crystal  space group  theory  remark  result  experimental value
BaCdSnTe4  I-4  r²SCAN  -  average volume per atom 39.4 Å³/atom  -
BaMgPb  P4/nmm  GGA-PBE  -  net spin moment 0.00 μB/atom  -
antimony(III) oxyfluoride  Pna21  r²SCAN  -  net spin moment 0.00 μB/atom  -
MgFeF6  C2  r2SCAN+U  -  average volume per atom 11.3 Å³/atom  -
HoPd4Au2Hg  I4/mmm  PBEsol, harmonic  -  minimum PBEsol ω_opt at Γ (< 0 if imaginary) 47 cm⁻¹; highest Γ-point phonon frequency without LO-TO splitting (PBEsol) 176 cm⁻¹; lowest cell-doubling zone-boundary phonon frequency from PBEsol (imaginary frequencies given as negative) 45 cm⁻¹; PBEsol minimum phonon frequency ω_min (negative if imaginary, otherwise set to 0) 0 cm⁻¹; upper edge of the PBEsol phonon spectrum 176 cm⁻¹; average phonon frequency (PBEsol) 113 cm⁻¹  -
Co9P  P4/m  GGA-PBE  -  max. atomic moment 1.67 Bohr magnetons; magnetisation μ_0M 1.43 T; absolute value of the spin polarization at E_F 63 %; energy of the lowest non-ferromagnetic order relative to the ferromagnetic state 79 meV per magnetic atom  -
neptunium diboride  P6/mmm  GGA-PBE  -  max. atomic moment 2.09 Bohr magnetons; magnetisation μ_0M 0.00 T; absolute value of the spin polarization at E_F 0.0 %; energy of the lowest non-ferromagnetic order relative to the ferromagnetic state -50 meV per magnetic atom  saturation moment per atom = 0.1 μB (AlB2 type, approximate, magnetization)
La3Pt4Ge4  P-4m2  r²SCAN  -  average volume per atom 21.4 Å³/atom  -
LiPd2Pb  Fm-3m  r²SCAN  -  average volume per atom 16.6 Å³/atom  volume = 16.26 Å³/atom (diffraction)
TlTiCl3  C2/c  r2SCAN+U+rVV10  -  net spin moment 0.00 μB/atom  -
Co3O2(BO3)  P2/m  r2SCAN+U  the magnetic order is undecided  max. atomic moment 2.59 Bohr magnetons; magnetisation μ_0M 0.00 T  Co3O2(BO3) (Pbam): ordered moment = 3.8 μB (for Co, the largest of four cobalt sites, at a low temperature, by neutron diffraction)
K2S2O5  P21/m  r2SCAN+rVV10  -  compression modulus 26 GPa  -